MnFeCoSi [F-43m] by PBE => volume 11.0 Å³ per atom
V2OF3 [#4] by r²SCAN+U => volume 11.6 Å³ per atom
NbRhB [#62] by r2SCAN => volume 12.3 Å³ per atom
beryllium dichloride [#43], NM calculation by PBE => volume 25.6 Å³ per atom; vs lab value: BeCl2 (Ibam): volume = 22.58 Å³/atom (diffraction)
Sr2AsCl [#14] by r2SCAN => volume 30.5 Å³ per atom
YbNiC2 [#9], NM calculation by r2SCAN => volume 12.1 Å³ per atom
Ba2MnTcO6 [#160] by r²SCAN+U => volume 13.3 Å³ per atom
RbHgBi [P63/mmc] by r2SCAN => volume 39.9 Å³ per atom
YPtAs-type BaPtAs by r²SCAN+rVV10 => volume 25.6 Å³ per atom
Ba2AgSb [#225] by r2SCAN => volume 36.1 Å³ per atom
Lu3HgN [#221] by r2SCAN => volume 19.9 Å³ per atom
YRu2PtSi2 [Imma] by r2SCAN => volume 16.0 Å³ per atom
SrPtGe [#62], NM calculation by r2SCAN => volume 21.6 Å³ per atom
ZrS2 [P42/nmc] by optB86b-vdW => volume 27.7 Å³ per atom
K2LiAlF6 [P63mc] by r²SCAN0 => volume 12.2 Å³ per atom; vs lab value: K2LiAlF6 (Fm-3m): volume = 12.06 Å³/atom (diffraction)
GdFe2B2 [#139] by r2SCAN => volume 12.3 Å³ per atom
potassium metathioborate [#15] by r²SCAN+rVV10 => volume 21.5 Å³ per atom; vs lab value: KBS2 (R-3c): volume = 24.41 Å³/atom (diffraction)
Ti3Pt3ZnSb2 [#9] by r2SCAN => volume 19.1 Å³ per atom
Li7Rh [Cmm2] by r2SCAN => volume 16.1 Å³ per atom
LaCoO3 [R-3c] by r²SCAN+U => volume 11.2 Å³ per atom; vs lab value: LaCoO3 (Pm-3m): volume = 11.15 Å³/atom (diffraction)
potassium difluorophosphate [#11] by PBE => volume 18.1 Å³ per atom; vs lab value: KPO2F2 (Pnma): volume = 15.87 Å³/atom (diffraction)
Mn4NBr5 [#12] by r²SCAN+U+rVV10 => volume 21.9 Å³ per atom
Co2RhPt2 [#92] by r2SCAN => volume 13.5 Å³ per atom
AuTe2Br [#63] by r²SCAN+D4 => volume 29.2 Å³ per atom
K5AuBi2 [#140] by r²SCAN+rVV10 => volume 37.9 Å³ per atom
GdMoO4Cl [#12] by r2SCAN => volume 17.8 Å³ per atom
CaAs [P-62m] by r2SCAN => volume 26.4 Å³ per atom; vs lab value: volume = 26.39 Å³/atom (diffraction)
tungsten(IV) chloride [#43] by r2SCAN => volume 24.6 Å³ per atom
Nb2WC3 [P63/mcm] by r2SCAN => volume 11.4 Å³ per atom
La2InCrO6 [#14] by PBE => volume 13.2 Å³ per atom
Be8SiAs4 [I4/m] by r2SCAN => volume 14.4 Å³ per atom
MnPa2O6 [#164] by r²SCAN+U => volume 12.8 Å³ per atom